Simulation summary

r2SCAN+rVV10 predicts that NiRb<sub>2</sub>Cl<sub>6</sub> [I4/mmm, no. 139] has a volume per atom of 25.0 A^3/atom. r2SCAN predicts that K<sub>9</sub>Se [P-3m1, no. 164] has a D<sub>calc</sub> of 1.04 g/cm³, an energy above the convex hull of competing phases of 59 meV/atom, a cohesive energy of the solid of 1.35 eV per atom and a density of states at the Fermi energy of 0.60 per eV per atom. r2SCAN predicts that NaInTi2O6 [Pmn21] has a formation energy from the elements of -2.74 eV per atom. vdW-DF-cx gives NbSCl [P6<sub>3</sub>mc, no. 186] a D<sub>calc</sub> of 4.65 g/cm³ and an energy above the convex hull of competing phases of 22 meV/atom. r2SCAN predicts that Li<sub>9</sub>B<sub>3</sub>Sb<sub>2</sub> [C2/m, no. 12] has a formation energy from the elements of -0.48 eV per atom. r2SCAN predicts that MoTiSi [P-62m, no. 189] has a theoretical band-gap energy of 0.00 eV. r2SCAN predicts that KBeScTe3 [Cmcm] has a total magnetic moment per atom of 0.00 μB/atom. r2SCAN gives Hg<sub>3</sub>As<sub>4</sub>O<sub>12</sub> [P-31m, no. 162] an optical dielectric constant calculated with r2SCAN of 4.25. HSE06 predicts that CuInCl4 [I-4] has a theoretical E<sub>g</sub> (direct) of 2.78 eV. Experiment gives As4O6 (P21/c) a highest zone-centre phonon of 814 cm⁻¹ (Raman). r2SCAN gives cubic As<sub>4</sub>O<sub>6</sub> (remark: without LO-TO splitting) a top zone-centre optical mode of 790 1/cm. r2SCAN gives Li<sub>2</sub>Na<sub>5</sub>P<sub>5</sub>O<sub>16</sub> [C2/c, no. 15] an electronic dielectric constant of 2.29. isotropic Eliashberg theory in PBEsol gives PdBaSi<sub>3</sub> [I4mm, no. 107] a superconducting T<sub>c</sub> within the isotropic approximation to Eliashberg theory of 1.2 K. PBEsol, at 300 K with vibrations gives Th<sub>2</sub>Ge [I4/mcm, no. 140] a PBEsol volume at 300 K including vibrational effects of 26.91 A^3/atom. r2SCAN predicts that Pb<sub>3</sub>Zr<sub>5</sub>As [P6<sub>3</sub>/mcm, no. 193] has a D<sub>calc</sub> of 9.56 g/cm³, an energy above the convex hull of competing phases of -53 meV/atom, a cohesive energy of the solid of 5.08 eV per atom and a density of states at the Fermi energy of 0.44 per eV per atom. r2SCAN, from the Fermi surface predicts that BiLi<sub>2</sub>Sb [Fm-3m, no. 225] has an average Drude plasma frequency of 9.81 eV. r2SCAN predicts that ZnCuPd<sub>2</sub> [P4/mmm, no. 123] has a r2SCAN plasma frequency of 5.34 eV, an electrical resistivity of a square nanowire 8 nm wide at 300 K (r2SCAN) of 25.9 micro-ohm cm, a phonon-limited resistivity at 77 K from the Ziman formula (r2SCAN) of 0.60 micro-ohm cm, a temperature coefficient of resistivity (TCR) due to electron-phonon scattering at 300 K, calculated with r2SCAN of 0.355 % per K, a Drude momentum relaxation time at T = 300 K calculated with r²SCAN of 50.4 fs and a ratio of the largest to the smallest principal resistivity calculated with r2SCAN of 1.05. r2SCAN predicts that tetragonal HoTa4C5 [I4/m] has a formation energy from the elements of -0.64 eV per atom. HSE06+D3 gives α-MnSe [Fm-3m] a largest site-resolved magnetic moment of 4.43 μB, a μ_0M_s of 0.00 T and an energy change from FM to the most stable non-FM ordering of -76 meV per magnetic atom. r2SCAN predicts that Ge<sub>2</sub>AsSeCl<sub>3</sub> [Pm, no. 6] has a D<sub>calc</sub> of 3.17 g/cm³, an energy above the convex hull of competing phases of 28 meV/atom and a cohesive energy of the solid of 3.09 eV per atom. r2SCAN+rVV10 gives HgPbCs<sub>2</sub>Br<sub>6</sub> [Fm-3m, no. 225] a largest principal effective mass of holes of 0.45 m0, an energy separation to the next band at the valence band maximum of 1.07 eV, a minimum CB to CB+1 separation ΔE<sub>min</sub> around the CBM of 3.59 eV and a minimum splitting between the top two valence bands near the VBM of 0.97 eV. As measured, CuSe (P63/mmc) has a cohesive energy of 603 kJ/mol (heats of formation). As measured, CuSe (klockmannite, P63/mmc) has a density of 6.122 g/cm³ (298 K, X-ray density). r2SCAN gives CuSe [F-43m, no. 216] a D<sub>calc</sub> of 5.89 g/cm³, a cohesive energy of the solid of 3.40 eV per atom and a density of states at the Fermi energy of 0.81 per eV per atom. HSE06 predicts that Na4CuAuAs2 [C2/m] has a theoretical E<sub>g</sub> (direct) of 1.10 eV. r2SCAN+rVV10 gives Mg<sub>2</sub>SrCl<sub>6</sub> [P-31m, no. 162] a total magnetic moment per atom of 0.00 μB/atom. r2SCAN gives Al<sub>3</sub>CuNi [P3m1, no. 156] a D<sub>calc</sub> of 4.82 g/cm³, an energy above the convex hull of competing phases of -10 meV/atom, a cohesive energy of the solid of 4.32 eV per atom and a density of states at the Fermi energy of 0.19 per eV per atom. r2SCAN gives Ca3Y5P4 [P4/mmm] a maximum zone-center phonon frequency without the nonanalytic correction of 323 1/cm, a min. optical phonon freq. of 35 1/cm and a frequency ω for in-phase motion of calcium and its periodic copies of 117 1/cm. r2SCAN+rVV10, for one domain at 0 K gives CaBa<sub>2</sub>I<sub>3</sub>Cl<sub>3</sub> [P31m, no. 157] an unsigned longitudinal piezoelectric modulus d in the c direction of 6.7 pC/N. r2SCAN+rVV10 gives TlY<sub>2</sub>C [P6<sub>3</sub>/mmc, no. 194] a total magnetic moment per atom of 0.00 μB/atom. r2SCAN gives RhMgH [P4/mmm, no. 123] an electrical resistivity at 300 K of 5.2 micro-ohm cm. an optimally tuned hybrid with spin-orbit coupling predicts that GaSrLiN<sub>2</sub> [P2<sub>1</sub>/c, no. 14] has a theoretical band-gap energy of 3.26 eV. derived from HSE06 and from r2SCAN's bands fitted to HSE06's (with spin-orbit coupling) gives ZrNa<sub>2</sub>S<sub>3</sub> [C2/m, no. 12] (temperature: 300, bands: hse06, carriers: holes, doping: 19) a theoretical band gap in the presence of spin-orbit coupling of 2.68 eV. PBEsol predicts that SnTiO<sub>4</sub> [P2/c, no. 13] has an electronic dielectric constant of 5.88, a frequency of the lowest Γ-point optical mode of 137 1/cm and a max. Gamma-point phonon frequency (incl. LO/TO splitting) of 767 1/cm. r2SCAN, for the best-conducting or the mean polarisation predicts that InY<sub>2</sub>Ge<sub>2</sub> [P4/mbm, no. 127] has a lowest plasmon energy (best-conducting or mean polarization) of 14.53 eV.